Within GGA-PBE, rhombohedral LuFeCrO4 (lutetium iron chromium oxide) in R3m, rhombohedral is found to have an a of 3.439 Å, a c of 25.18 Å, a density ρ of 6.700 g/cm^3, a mean distance to the closest neighbouring atom of 2.016 Å, a smallest first-neighbour distance of oxygen of 1.967 Å and a longest O–neighbour distance in the first coordination sphere of 2.047 Å.

Within r²SCAN, rhombohedral Ge7SeTe6 in R3, rhombohedral is found to have an a of 10.97 Å, a c of 11.05 Å, a density ρ of 5.852 g/cm^3, a mean distance to the closest neighbouring atom of 2.742 Å, a smallest first-neighbour distance of selenium of 2.621 Å and a longest Se–neighbour distance in the first coordination sphere of 2.621 Å.

B2 RuGa in Pm-3m, cubic was studied in r²SCAN, where its a equals 3.000 Å, its density ρ equals 10.50 g/cm^3 and its mean distance to the closest neighbouring atom equals 2.598 Å. When it is measured, a = 3.01 Å (CsCl type).

CoNi3Si8 in C2/m was studied in GGA-PBE, where its a equals 12.69 Å, its unit-cell edge length b equals 3.833 Å, its c equals 6.609 Å, its density ρ equals 4.828 g/cm^3, its mean distance to the closest neighbouring atom equals 2.324 Å and its β (conventional cell) equals 100.3 °.

monoclinic ordered Ga0.75Al0.25N in Cm, monoclinic (+2% (001) biaxial strain) was studied in GGA-PBE, where its a equals 12.01 Å, its unit-cell edge length b equals 3.260 Å, its c equals 5.504 Å, its density ρ equals 5.150 g/cm^3, its mean distance to the closest neighbouring atom equals 1.949 Å and its smallest first-neighbour distance of aluminum equals 1.911 Å.

SiGe in P21/m (-1.2% biaxial strain in the (001) plane) was studied in GGA-PBE, where its a equals 5.532 Å, its unit-cell edge length b equals 3.925 Å, its c equals 7.990 Å, its density ρ equals 3.856 g/cm^3, its mean distance to the closest neighbouring atom equals 2.388 Å and its smallest first-neighbour distance of silicon equals 2.362 Å.

hexagonal Ba3SrH6N2Se12 in P-6, hexagonal was studied in r²SCAN, where its a equals 8.554 Å, its c equals 9.091 Å, its density ρ equals 4.270 g/cm^3, its mean distance to the closest neighbouring atom equals 1.907 Å, its smallest first-neighbour distance of barium equals 3.361 Å and its longest Ba–neighbour distance in the first coordination sphere equals 3.798 Å.

trigonal InGaNBi in P3m1, trigonal was studied in rev-vdW-DF2, where its a equals 3.458 Å, its c equals 8.974 Å, its density ρ equals 7.281 g/cm^3, its mean distance to the closest neighbouring atom equals 2.248 Å, its smallest first-neighbour distance of gallium equals 1.928 Å and its longest Ga–neighbour distance in the first coordination sphere equals 1.928 Å.

Ga2NAs in R3m was studied in GGA-PBE, where its a equals 3.634 Å, its c equals 18.29 Å, its density ρ equals 5.441 g/cm^3 and its mean distance to the closest neighbouring atom equals 2.118 Å.

V2Mn5SbO12 in C2/m was studied in PBE+U, where its a equals 10.75 Å, its unit-cell edge length b equals 7.597 Å, its c equals 7.428 Å and its β (conventional cell) equals 133.7 °.

trigonal ordered Hf0.5Zr0.5S2 in P-3m1, trigonal (+3% (0001) biaxial strain) was studied in PBE+D3(BJ), where its a equals 3.724 Å, its c equals 11.32 Å, its density ρ equals 4.858 g/cm^3, its mean distance to the closest neighbouring atom equals 2.569 Å, its smallest first-neighbour distance of zirconium equals 2.576 Å and its longest Zr–neighbour distance in the first coordination sphere equals 2.576 Å.

cubic Zr-W compound ZrW2 in Fd-3m, cubic was studied in GGA-PBEsol, where its a equals 7.577 Å, its density ρ equals 14.02 g/cm^3, its mean distance to the closest neighbouring atom equals 2.833 Å, its smallest first-neighbour distance of tungsten equals 2.679 Å and its longest W–neighbour distance in the first coordination sphere equals 2.679 Å. In the lab, it shows a = 7.61 Å (diffraction) and a density of 14.31 g/cm³ (Cu2Mg type).

Within GGA-PBE, monoclinic Cu2Mn2AsSb in P2_1/m, monoclinic ([100] axis strained uniaxially by -1.5%) is found to have an a of 6.308 Å, a unit-cell edge length b of 3.916 Å, a c of 7.777 Å, a density ρ of 7.497 g/cm^3, a mean distance to the closest neighbouring atom of 2.551 Å and a smallest first-neighbour distance of antimony of 2.663 Å.

monoclinic NbTi3O8 (niobium titanium oxide) in C2/m, monoclinic was studied in GGA-PBEsol, where its a equals 9.312 Å, its unit-cell edge length b equals 5.929 Å, its c equals 4.656 Å, its density ρ equals 4.709 g/cm^3, its mean distance to the closest neighbouring atom equals 1.967 Å and its β (conventional cell) equals 90.43 °.

rhombohedral K2Ni3ZrF12 (potassium nickel zirconium fluoride) in R-3m, rhombohedral was studied in PBE+U, where its a equals 7.332 Å and its c equals 19.25 Å.

orthorhombic V2WMoTe8 (vanadium tungsten molybdenum telluride) in Pmm2, orthorhombic (+0.75% (010) biaxial strain) was studied in rev-vdW-DF2, where its a equals 3.588 Å, its unit-cell edge length b equals 13.52 Å, its c equals 6.222 Å, its density ρ equals 7.716 g/cm^3, its mean distance to the closest neighbouring atom equals 2.700 Å and its smallest first-neighbour distance of tellurium equals 2.687 Å.